Computed values

Task: estimate the PET-OMat-S (machine-learned potential) result for Bi2FeAlO6 (P4/mmm).
Answer: volume 11 Å³ per atom

Task: estimate the PBE result for NaSr₂AsCl₂ (P6̄m2, no. 187).
Answer: volume 30 Å³ per atom

Q: What does PET-OMat-S (machine-learned potential) give for TaSiC₂ (P3m1, no. 156) (-1.5% biaxial strain in the (0001) plane)?
A: The energy relative to the unstrained cell is 6.680 meV/atom and the mean in-plane stress, positive in tension is -6.077 GPa.

Q: What does MACE-MPA-0 (machine-learned potential) give for Pb₄Nb₂O₉ (P3̄m1, no. 164)?
A: The volume is 17 Å³ per atom.

Task: estimate the PBE result for Ta₂O₅ (Cm, no. 8) (+3% uniaxial strain along [001]).
Answer: lattice constant a 12.77 Å, lattice constant b 7.046 Å, lattice constant c 7.425 Å, density 7.838 g/cm³, mean distance to the nearest neighbour 1.953 Å and shortest distance from Ta to its first shell of neighbours 1.868 Å
Measurements on unstrained Ta2O5 (α (tetragonal)) find a density of 8.37 g/cm³ (296 K).

Q: What does HSE03 give for ordered Sn₀.₅Ge₀.₅O₂ (Cmmm, no. 65)?
A: The theoretical smallest direct gap is 2.091 eV.

Task: estimate the vdW-DF-cx result for Cs₂PbGeI₆ (Fm3̄m, no. 225) (+2% biaxial strain in the (001) plane).
Answer: theoretical band gap 0.8 eV

Task: estimate the MACE-MPA-0 (machine-learned potential) result for RuAl₂B₆ (R3̄m, no. 166).
Answer: volume 8 Å³ per atom

Task: estimate the MACE-MPA-0 (machine-learned potential) result for CaTa₂O₆ (P4₂/mnm, no. 136).
Answer: elastic constant C44 55.21 GPa, Poisson's ratio (Hill average) 0.299, longitudinal speed of sound in a polycrystal 6.292 km/s, transverse speed of sound in a polycrystal 3.371 km/s and elastic Debye temperature 477.2 K

Task: estimate the PBEsol result for B₂Al₅As₅Sb₂ (R3m, no. 160).
Answer: volume 21 Å³ per atom

Task: estimate the PBE+D3(BJ) result for ordered HfSSe₀.₅Te₀.₅ (Pm, no. 6) (-1.5% uniaxial strain along [010]).
Answer: volume 24 Å³ per atom

Q: What does MACE-MPA-0 (machine-learned potential) give for CoCu (I4₁/amd, no. 141)?
A: The elastic constant C44 is 105.2 GPa, the Poisson's ratio (Hill average) is 0.305, the longitudinal speed of sound in a polycrystal is 5.367 km/s, the transverse speed of sound in a polycrystal is 2.842 km/s and the elastic Debye temperature is 419.5 K.

Q: What does WC give for dhcp Pd (+1% biaxial strain in the (0001) plane)?
A: The density of states within about 0.2 eV of the Fermi level is 2.296 states/eV per atom and the mean Fermi velocity is 2.174 10⁵ m/s.

Q: What does SevenNet-l3i5 (machine-learned potential) give for TiMoN₂ (P4/mmm, no. 123)?
A: The volume is 10 Å³ per atom.

Task: estimate the MACE-MPA-0 (machine-learned potential) result for fresnoite (Ba₂TiSi₂O₈) (+1.5% biaxial strain in the (001) plane).
Answer: volume 16 Å³ per atom
Measurements on unstrained Ba2TiSi2O8 (P4bm) find a volume of 14.55 Å³/atom (diffraction).

Task: estimate the MACE-MPA-0 (machine-learned potential) result for InCuGa₂O₄ (P6̄m2, no. 187).
Answer: shear modulus (Hill average) 55.42 GPa, Young's modulus (Hill average) 145.0 GPa, elastic constant C11 217.0 GPa, elastic constant C12 87.63 GPa, elastic constant C13 53.70 GPa and elastic constant C33 318.6 GPa

Q: What does PBEsol give for Ge₂SiC (P4̄m2, no. 115)?
A: The density of states within about 0.2 eV of the Fermi level is 0.074 states/eV per atom.

Task: estimate the PBEsol result for W₂MoSi₆ (C2/m, no. 12).
Answer: density of states within about 0.2 eV of the Fermi level 0.087 states/eV per atom

Task: estimate the PET-OMat-S (machine-learned potential) result for BaTaInSi₂ (Cmmm, no. 65).
Answer: formation energy 0.0 eV per atom

Q: What does MS2 give for Cd2LiGe (F-43m)?
A: The theoretical band gap is 0.0 eV.

Task: estimate the PBE result for PbGeC₂ (P4̄m2, no. 115).
Answer: theoretical band gap 0.4 eV

Task: estimate the PBE result for CuAlCr₄S₈ (F4̄3m, no. 216) (+1% uniaxial strain along [111]) (remark: doubtful: the gap is so narrow that the bands may be crossed or inverted).
Answer: theoretical band gap 0.1 eV

Task: estimate the SevenNet-0 (machine-learned potential) result for ordered InGa₀.₅Al₀.₅Se₃ (Cm, no. 8).
Answer: shear modulus (Hill average) 14.38 GPa, Young's modulus (Hill average) 38.82 GPa, Poisson's ratio (Hill average) 0.350, longitudinal speed of sound in a polycrystal 3.447 km/s, transverse speed of sound in a polycrystal 1.655 km/s and elastic Debye temperature 188.7 K

Q: What does PBEsol give for perovskite MgGeO₃ (+1% biaxial strain in the (001) plane)?
A: The lowest optical phonon at the zone centre (negative if imaginary) is -43.03 cm⁻¹, the mean electronic relative permittivity is 4.084 and the long-wavelength refractive index (mean over directions) is 2.021.
Experimentally, unstrained MgGeO3 (phase not stated) has a refractive index of 1.755 (at 589 nm, middle principal value).

Task: estimate the PBEsol result for Ba₂ZrPbO₆ (Fm3̄m, no. 225).
Answer: shear modulus (Hill average) 78.78 GPa, Young's modulus (Hill average) 199.4 GPa, elastic constant C11 264.4 GPa, elastic constant C12 80.38 GPa and elastic constant C44 71.01 GPa

Task: estimate the PBE result for PbF₂ (P2₁2₁2₁, no. 19) (on the lattice of SnF2).
Answer: theoretical smallest direct gap 4.351 eV
In experiments on unstrained PbF2 (Fm-3m), the band gap is 5.84 eV (298 K, reflectance).

Q: What does SevenNet-l3i5+D3(BJ) (machine-learned potential) give for HfS2 (Pa-3)?
A: The elastic Debye temperature is 289.0 K.

Task: estimate the SevenNet-l3i5 (machine-learned potential) result for ordered Hf₀.₇₅Ti₀.₂₅B (Cmmm, no. 65) (at 12 GPa).
Answer: volume 13 Å³ per atom

Task: estimate the LDA result for HfSTe (P6̄m2, no. 187).
Answer: density of states within about 0.2 eV of the Fermi level 0.521 states/eV per atom

Task: estimate the PBE+D3(BJ) result for rhombohedral Sb (R-3m) (remark: doubtful).
Answer: density of states within about 0.2 eV of the Fermi level 0.075 states/eV per atom and energy relative to the Pm-3m structure -39.11 meV/atom

Q: What does PBE give for an isolated sheet of InS (+1.6% uniaxial strain in its plane, at right angles to a shortest lattice vector)?
A: The ionization potential is 6.3 eV.

Task: estimate the PET-OMat-S (machine-learned potential) result for γ′-NbCo₃ (at 7.5 GPa).
Answer: longitudinal speed of sound in a polycrystal 6.555 km/s, transverse speed of sound in a polycrystal 3.614 km/s and elastic Debye temperature 528.1 K